First-principles data

With r²SCAN, we obtain for rhombohedral Ge3Si2 in R-3m (+1.5% biaxial strain in the (0001) plane) a cell parameter a of 4.000 Å, a c of 48.00 Å, a crystal density of 4.104 g/cc, a nearest-neighbor distance averaged over all atoms of 2.415 Å, a shortest Ge–neighbor distance in the first coordination shell of 2.399 Å and a first-shell Ge bond distance (max.) of 2.453 Å.
Calculations on tetragonal Sr2SeF2 in I4/mmm with PET-MAD-S 1.6 (machine-learned potential) (remark: without LO-TO splitting) yield a maximum zone-center phonon frequency (no LO-TO splitting) of 324 cm^-1.
Calculations on tetragonal CoSn2 in I4/mcm (+2.4% uniaxial strain along [100], other dimensions held) with PET-OMat-S (machine-learned potential) yield an E_strained − E_unstrained of 5.876 meV/atom and a uniaxial stress (tension positive) of 4.083 GPa.
With PBEsol, we obtain for monoclinic BeZnPbTe3 in Cc an average electron effective mass of 0.35 m0.
With optPBE-vdW, we obtain for hexagonal SnSi3 in P-6m2 a volume of 24 Å^3/atom.
With HISS, we obtain for orthorhombic ZnHg3Te4 in Amm2 a calculated Eg (direct) of 0.819 eV.
With r²SCAN, we obtain for Pd2InAl in P4/mmm a calculated bandgap energy of 0.0 eV.
Calculations on tetragonal HfPt2Ag in P4/mmm with r²SCAN yield a bulk resistivity × MFP, basal plane of 12.75 10⁻¹⁶ Ω m² and a ρλ product along [001] of 30.70 10⁻¹⁶ Ω m².
With r²SCAN, we obtain for rhombohedral TaMo4 in R-3m a volume of 16 Å^3/atom.
With HISS, we obtain for MgZn2O3 in Imm2 a calculated Eg (direct) of 4.136 eV. As measured, MgZn2O3 (alloy, P63mc) has a band gap of 3.99 eV (film, optical transmission).
Calculations on hexagonal Hf3W3Ge2Si in P-62m with rev-vdW-DF2 yield a mean density of states in a window of roughly ±0.2 eV centred on EF of 0.942 states/eV per atom.
With HSE06, we obtain for monoclinic Sc3IrPt2 in C2/m a volume of 17 Å^3/atom.
Calculations on cubic VRuFe4 in F-43m (on the lattice of TaRuFe4) with WC (remark: doubtful) yield a calculated bandgap energy of 0.0 eV.
With PBEsol, we obtain for BaZrN2 in I-42d a hole effective mass (harmonic mean over directions) of 0.885 m0, a Hill shear modulus of 27.83 GPa, a VRH-averaged elastic modulus E of 75.33 GPa, an elastic constant C11 of 182.6 GPa, an elastic constant C12 of 67.81 GPa and an elastic constant C13 of 72.48 GPa.
Calculations on Hf2Zr2Se4STe3 in Pm with r2SCAN+D3(BJ) yield a mean density of states in a window of roughly ±0.4 eV centred on EF of 0.150 states/eV per atom and an ω_max(Γ) of the simulation cell of 295.8 cm^-1.
With RPA@r2SCAN, we obtain for cubic SrYIr4 in F-43m (remark: doubtful: it includes the strain energy of another functional's geometry) an E_form of -0.5 eV atom⁻¹.
With WC, we obtain for trigonal ScGaAlN3 in P3m1 (+0.5% uniaxial strain along [1-100]) a calculated Eg (direct) of 1.908 eV.
Calculations on Ag2B2Te3Se in C2 with MGGAC yield an average electron effective mass of 0.34 m0.
With HISS, we obtain for tetragonal Sc2Zr2FeRuCo2 in I4mm a volume of 16 Å^3/atom.
With r²SCAN, we obtain for trigonal Nb2Fe in P-3m1 (remark: doubtful: a missing or small moment may come from starting with too little spin, or none) a crystal density of 8.758 g/cc, a nearest-neighbor distance averaged over all atoms of 2.647 Å, a cell parameter a of 4.418 Å, a c of 5.421 Å and an average of the 8 shortest interatomic distances from the Fe site of 2.701 Å.
With LDA, we obtain for monoclinic Sr2MgZr3N6 in C2/m a hole effective mass (harmonic mean over directions) of 0.427 m0.
With DSH, we obtain for cubic TaIrSi in F-43m (-3% uniaxial strain along [111]) a calculated bandgap energy of 1.2 eV.
With PBEsol, we obtain for monoclinic K2PBr5 in C2 a calculated Eg (direct) of 1.940 eV.
Calculations on tetragonal Ca3Zn2Ga in P4/mmm with PET-OMAD-S (machine-learned potential) yield a softest optical mode frequency at q = 0 (negative if unstable) of 84.19 cm^-1.
Calculations on hexagonal YAgSi in P63mc with PBEsol (remark: doubtful) yield a 300 K lattice-scattering resistivity in the basal plane of 28.61 μΩ-cm, a phonon resistivity ρph parallel to c at T = 300 K of 94.60 μΩ-cm, an electron-phonon mass enhancement parameter λ of 0.117 and a mean free path of electrons at 300 K of 21.86 nm.
With GFN1-xTB (tight binding), we obtain for tetragonal SnSi2 in I-4m2 a volume of 25 Å^3/atom.
Calculations on tetragonal SrMgZn3 in I-4m2 with r²SCAN yield a crystal density of 4.696 g/cc, a nearest-neighbor distance averaged over all atoms of 2.776 Å, a cell parameter a of 4.311 Å, a c of 11.72 Å and a mean first-shell distance ⟨R⟩ for the Zn site of 2.691 Å.
Calculations on monoclinic Ba2Mg2Te3Se in Pm with LDA yield an E_form of -1.4 eV atom⁻¹.
With r²SCAN, we obtain for rhombohedral LiThNSe in R-3m (+2.25% shear strain between [11-20] and [1-100]) (remark: without LO-TO splitting) a maximum zone-center phonon frequency (no LO-TO splitting) of 567 cm^-1.
With PET-OMAD-S (machine-learned potential), we obtain for triclinic CuAgCdSnSSe3 in P1 a Hill shear modulus of 16.41 GPa, a VRH-averaged elastic modulus E of 44.92 GPa, an ω_max(Γ) of the simulation cell of 305.9 cm^-1, a ΔE_mix vs. Cm Ag2CdSnSSe3 and Cm Cu2CdSnSSe3 of -1.396 meV/atom, a VRH Poisson's ratio of 0.369 and an aggregate compressional wave velocity VP of 3.734 km s⁻¹.
With PET-OMat-S (machine-learned potential), we obtain for trigonal BaMgSbH in P3m1 an E_form of -0.7 eV atom⁻¹.
Calculations on 312 MAX phase Ti3C2Ge (+1.6% biaxial strain in the (0001) plane, other dimensions held) with optB88-vdW yield a mean density of states in a window of roughly ±0.4 eV centred on EF of 0.348 states/eV per atom.